DFT results

Cs2LiVO4 (space group Pmn21) by r2SCAN meta-GGA -> calculated energy gap 4.31 eV; vs expt.: Cs2LiVO4 (Cmc21): optical gap = 3.7 eV (at an unstated temperature, by diffuse reflectance, on a polycrystalline sample)
Sn₂IF₃ (space group C222₁, No. 20) by G0W0 with spin-orbit coupling -> calculated energy gap 4.04 eV
zinc-blende ZnS by DD-RSH-CAM with spin-orbit coupling -> calculated energy gap 4.05 eV; vs expt.: band gap = 3.6 eV (sphalerite)
ZrICl (space group P-6m2) by HSE06 hybrid DFT -> calculated energy gap 0.78 eV
lanthanum oxytelluride (La₂O₂Te) (space group I4/mmm, No. 139) by HSE06 hybrid DFT -> calculated energy gap 2.78 eV
antimony trifluoride (SbF₃) (space group R3m, No. 160) by HSE06 hybrid DFT -> calculated energy gap 6.60 eV; vs expt.: SbF3 (Ama2): optical gap = 4.3 eV (UV-vis-NIR absorption edge)
NaSb₃O₄I₂ (space group P1, No. 1) by G0W0 with spin-orbit coupling -> calculated energy gap 3.62 eV
full-Heusler ScCo₂Sn by r2SCAN meta-GGA -> calculated energy gap 0.00 eV
LaTh₃C₈ (space group C2, No. 5) by r2SCAN+rVV10 -> calculated energy gap 0.00 eV
ZnAl₂P₄ (space group Pna2₁, No. 33) by HSE06 hybrid DFT -> calculated energy gap 2.36 eV
NaGaOSe (space group P63/m) by HSE06 hybrid DFT -> calculated energy gap 3.64 eV
PbSbO₂Cl (space group Cmcm, No. 63) by HSE06 hybrid DFT -> calculated energy gap 2.80 eV
VO2F (space group Cc) by HSE06 hybrid DFT -> calculated energy gap 3.47 eV
BaHgO₂ (space group R3̄m, No. 166) by r2SCANh -> calculated energy gap 3.75 eV
lithium aluminum telluride (LiAlTe₂) (space group I4̄2d, No. 122) by r2SCAN meta-GGA -> calculated energy gap 2.77 eV
LuAgTe₂ (space group P3m1, No. 156) by HSE06 hybrid DFT -> calculated energy gap 1.78 eV